DFT results

We ran MS1 on LaO2 (Fm-3m) (remark: doubtful: a missing or small moment may come from starting with too little spin, or none) and found that its ΔEf is -2.72 eV/atom.
When Hf2ZrSe4Te2 (P-3m1) is calculated with rev-vdW-DF2, the density of states within about 0.2 eV of the Fermi energy is 0.218 states/eV per atom.
When FeCo6Ge (P-6m2) is calculated with PET-OMat-S (machine-learned potential), the lowest zone-center optical phonon frequency (negative if imaginary) is 126.7 cm^-1.
When β-Sn (under +2.25% shear between [110] and [001]) is calculated with r²SCAN, the mean nearest-neighbour (NN) spacing is 3.035 Å, the shortest Sn–neighbor distance in the first coordination shell is 3.035 Å and the distance from tin to the furthest atom in its first coordination sphere is 3.216 Å.
When RuNi5 (Amm2) is calculated with MACE-MPA-0 (machine-learned potential), the bulk modulus K is 218 GPa.
When Sn4Ta4TeSe3 (I4mm) ((001) in-plane biaxial strain of +2%, no out-of-plane cell relaxation) is calculated with rVV10, the density of states within about 0.4 eV of the Fermi energy is 0.424 states/eV per atom and the direction-averaged in-plane stress σip (positive for tension) is 2.881 GPa.
We ran HSE06+D3(BJ) on C4H5NO4S (P-1) and found that its calculated min. direct gap is 5.029 eV.
When BaAlCuS3 (Cmcm) is calculated with GGA-PBEsol (remark: doubtful), the hole effective mass (harmonic mean over directions) is 0.820 m_0.
We ran r2SCAN+D3(BJ) on C6H12N2S4 (P-1) (under 2 GPa) (remark: doubtful) and found that its CBM effective mass is 0.51 m_0.
When Ca2In (Cmcm) (at 1.5 GPa) is calculated with HSE06 (remark: doubtful), the density of states within about 0.2 eV of the Fermi energy is 0.522 states/eV per atom.
When YCuSi (P63/mmc) is calculated with OFR2, the ΔEf is -0.72 eV/atom.
We ran GGA-PBEsol on AuAlSTe (I212121) and found that its ΔEf is -0.37 eV/atom.
When stannite Cu2ZnSiS4 (I-42m) is calculated with r²SCAN, the volume per atom is 17.9 A^3/atom. Experiment gives Cu2ZnSiS4 (Pmn21) a volume of 18.26 Å³/atom (296 K, diffraction).
When Sr2Cu2SnSe5 (C2/m) is calculated with r²SCAN, the volume per atom is 23.8 A^3/atom.
We ran SevenNet-l3i5 (machine-learned potential) on Ca6Ga2O (Fm-3m) and found that its bulk modulus K is 33 GPa.
When Au2CuSbS4 (I-42m) (with the lattice vectors of Ag2CuSbS4) is calculated with HSE06, the density of states within about 0.2 eV of the Fermi energy is 0.041 states/eV per atom.
We ran MACE-MPA-0 (machine-learned potential) on HfIrFeB2 (I-4m2) and found that its ΔEf is -0.60 eV/atom.
We ran r²SCAN on NpAsS (P4/nmm) (ε_biax = +1% in the (001) plane) and found that its volume per atom is 21.8 A^3/atom.
We ran GGA-PBEsol on Cd2Fe3Ge (R-3m) and found that its ρ is 8.976 g/cm3, its mean nearest-neighbour (NN) spacing is 2.571 Å, its lattice parameter along the a axis is 5.054 Å, its cell length c is 11.67 Å and its mean Cd-site bond distance (CN = 16) is 2.939 Å.
We ran PBEsol+DMFT on Fe2Pt (P-3m1) and found that its maximum long-time d-shell magnetic moment in the paramagnetic phase is 2.555 Bohr magnetons and its largest instantaneous d-electron local moment is 2.767 Bohr magnetons.
When NpSe (Fm-3m) is calculated with HSE06, the calculated band gap Eg is 0.00 eV.
When Hf4ZrTiN4O6 (Cm) (under 4 GPa) is calculated with r²SCAN, the lattice parameter along the a axis is 10.30 Å, the unit-cell edge length b is 3.965 Å, the cell length c is 10.39 Å, the ρ is 7.865 g/cm3, the mean nearest-neighbour (NN) spacing is 2.040 Å and the shortest N–neighbor distance in the first coordination shell is 2.022 Å.
We ran GGA-PBEsol on FePd3Cu (Cmcm) and found that its lowest zone-center optical phonon frequency (negative if imaginary) is 98.99 cm^-1.
When Pt3Ni3Ge4 (Cm) (under 10 GPa) is calculated with r²SCAN, the volume per atom is 13.8 A^3/atom.